Calculated properties

| Compound | Space group | System | lab value | Method | Remark | Result |
|---|---|---|---|---|---|---|
| GdY₂Fe₉ | R3m | - | - | SevenNet-l3i5 (machine-learned potential) | - | volume 15.4 Å^3/atom |
| Ba₂OI₂ | Ibam | P_O defect, 1 in 10 | - | r2SCAN+rVV10 | - | total spin moment ms of the cell 1 Bohr magnetons; largest on-site spin moment 0.546 Bohr magnetons |
| In3AlGaN5 | Cm | - | - | vdW-DF-C09 | - | volume 13.8 Å^3/atom |
| Li₂Si | R3̄m | - | - | GGA-PBEsol | - | DOS near EF (about ±0.4 eV) 0.194 states/eV per atom |
| LiScO2 | I41/amd | neutral Sc vacancy, 32-atom cell, from the pure elements | - | GGA-PBEsol | - | formation energy 13.57 eV |
| CdZnO₂ | P3m1 | - | - | GGA-PBE | - | volume 14.6 Å^3/atom |
| HfTaSe₄ | C2/m | two-dimensional crystal, 1 layer | - | PBE+D3(BJ) | - | work function φ 4.76 eV |
| GaAl₃N₄ | P3m1 | C_N defect (site 4 of 4), under +3% of biaxial strain in the (0001) plane, 6.25% C | - | GGA-PBEsol | doubtful | total spin moment ms of the cell 1 Bohr magnetons; largest on-site spin moment 0.340 Bohr magnetons |
| Sc₄Au₄SnGe₃ | P4̄3m | - | - | AM05 | doubtful: the gap is so narrow that the bands may be inverted | hole effective mass (harmonic mean over directions) 0.248 m0 |
| SnGeO₄ | Cmmm | - | - | LDA | - | calculated largest Eg near the Fermi energy 0.275 eV; calculated energy separation between the highest filled and lowest empty states 0.275 eV |
| GaAl2P3 | P3m1 | - | - | PET-MAD-S 1.6+D3(BJ) (machine-learned potential) | - | enthalpy of formation -0.65 eV/atom |
| 4H-Ge | - | - | Ge (Fd-3m): volume 22.63 Å³/atom (diffraction) | GGA-PBEsol | - | volume 23.0 Å^3/atom |
| Co3InSnS2 | R-3m | - | - | GGA-PBE | - | calculated energy separation between the highest filled and lowest empty states 0.153 eV |
| B4 ZnO | - | Hᵢ[0] defect, 36-atom cell, Zn-rich | - | GGA-PBEsol | - | formation energy 0.99 eV |
| Sn₂GeSe₆ | R3̄ | two-dimensional crystal, 3 layers | - | MS2 | - | ionization potential (IP) 5.99 eV |
| Zn₃CdSe₄O₁₂ | P1̄ | - | - | GGA-PBEsol | doubtful | hole effective mass (harmonic mean over directions) 2.588 m0 |